DFT results

O₅SnZn₄ [No. 44] by PBEsol => density of states within about 0.2 eV of the Fermi level 0.033 states/eV per atom
TeZn [No. 216] by rev-vdW-DF2 => shear modulus (Hill average) 22.12 GPa, Young's modulus (Hill average) 57.26 GPa, elastic constant C11 65.31 GPa, elastic constant C12 36.91 GPa, elastic constant C44 29.78 GPa; vs experiment: shear modulus = 23.5 GPa, Young's modulus = 61.1 GPa, C11 = 73.7 GPa, C12 = 40.7 GPa (cubic), C44 = 31.2 GPa (cubic)
MoTe₂, nanosheet, ε_biax = +4% in plane by WC => calculated band gap 0.94 eV
Se [P3121] by PBEsol => lowest optical phonon at the zone centre (negative if imaginary) 127.6 cm⁻¹
BiBrInP, nanosheet by PBEsol (remark: doubtful) => work function 4.81 eV
GeInSbTe₄, nanosheet, fixed GeBiSbTe₄ cell by LDA (remark: doubtful) => electron affinity 5.11 eV
HfOSe, nanosheet, ε_biax = +2% in plane by PBE => energy relative to the unstrained cell 12.46 meV/atom, mean in-plane stress, positive in tension 2.795 N/m
MoSe₂, nanosheet, uniaxial strain of +1.2% in the sheet plane, transverse to the shortest primitive vector by HSE06@PBE => calculated smallest direct gap 1.857 eV
INNa₂ [No. 187] by PET-MAD-S 1.6 (machine-learned potential) => volume 25.0 Å³/atom
Br₂FNa [No. 123], at 0.5 gigapascals by PBEsol0 => calculated band gap 2.15 eV
MoNiPt [No. 44], +2% [001] uniaxial strain by SevenNet-0 (machine-learned potential) => energy relative to the unstrained cell 1.771 meV/atom, uniaxial stress, positive in tension 2.021 GPa
SeTe₂Zn₃ [No. 156] by PET-OMat-S (machine-learned potential) => elastic constant C44 19.09 GPa
GePb [No. 216] by LDA => density of states within about 0.2 eV of the Fermi level 0.185 states/eV per atom, mean Fermi velocity 7.726 10⁵ m/s
cubic NaO₃Ta [No. 221] by PBEsol => calculated band gap 2.23 eV; vs experiment: NaO3Ta (perovskite, Pnma): band gap = 4.0 eV (approximate)
Cd₃Y [No. 225], at 4 gigapascals by r2SCAN => volume 21.5 Å³/atom; vs experiment: Cd3Y (Fm-3m) at ambient pressure: volume = 25.45 Å³/atom (diffraction)
AuCu3-type YSn3 [Pm-3m], on the lattice of YPb3 by LDA => lowest optical phonon at the zone centre (negative if imaginary) 55.98 cm⁻¹
L10 NiFe [P4/mmm], started as P4/mmm by LDA => net magnetic moment 1.50 μB/atom; vs experiment: NiFe (alloy, Fm-3m): saturation moment per atom = 1.64 μB (magnetic induction)
sphalerite-type CdSe by WC => calculated smallest direct gap 0.508 eV; vs experiment: band gap = 1.7 eV (sphalerite, 300 K, direct)
S₂Se [No. 5] by PBE+D3(BJ) => static dielectric constant 9.9
zinc-blende GaN [F-43m], +3% uniaxial strain along [111] by HSE06@PBE => calculated band gap 2.49 eV; vs experiment: unstrained GaN (zincblende, F-43m): band gap = 3.3 eV (0 K, direct)
ordered Cd₀.₇₅Zn₀.₂₅Se₀.₂₅Te₀.₇₅ [No. 160] by PET-OMat-S (machine-learned potential) => volume 33.0 Å³/atom
C₂SiZr [No. 186] by PBE => hole mass (harmonic mean over directions) 0.703 m_e
Si4C3Ge [P3m1], at 3 GPa by LDA => calculated band gap 0.00 eV
Ca₃PSb [No. 25], -1.5% isotropic strain within the (010) plane by r2SCAN+D3(BJ) => calculated band gap 0.51 eV